{"formula": "NdYMg6", "sg": "P-43m", "xc": "BEEF-vdW", "remark": "4f moments left out", "net magnetic moment μ [μB/atom]": 0.00}
{"formula": "Pt4CuAl", "sg": "C2/m", "xc": "r²SCAN", "net magnetic moment μ [μB/atom]": 0.00}
{"formula": "NaGeS2", "sg": "P-1", "xc": "r²SCAN", "net magnetic moment μ [μB/atom]": 0.00}
{"formula": "chalcopyrite ZnGeP2", "sg": "I-42d", "xc": "DD-RSH-CAM with spin-orbit coupling", "calculated energy gap [eV]": 1.89, "observed": "band gap = 2.2 eV (chalcopyrite, 298 K)"}
{"formula": "lead pyrotantalate (Pb2Ta2O7)", "sg": "R-3m", "xc": "r²SCAN", "ρ [g/cm^3]": 9.85, "energy relative to competing phases [meV atom⁻¹]": 56, "cohesive energy [eV per atom]": 6.24}
{"formula": "charge-disproportionated calcium ferrate(IV)", "xc": "HSE06", "calculated energy gap [eV]": 0.90}
{"formula": "Nb4N5", "sg": "P-4m2", "xc": "r²SCAN", "mean atomic volume [Å³/atom]": 10.7, "observed": "Nb4N5 (I4/m): volume = 11.28 Å³/atom (diffraction)"}
{"formula": "inverse Heusler Fe2CoSi", "sg": "F-43m", "xc": "r²SCAN", "net magnetic moment μ [μB/atom]": 1.31, "observed": "saturation moment per atom = 1.3 μB (polycrystal, 1.8 K, SQUID magnetometry)"}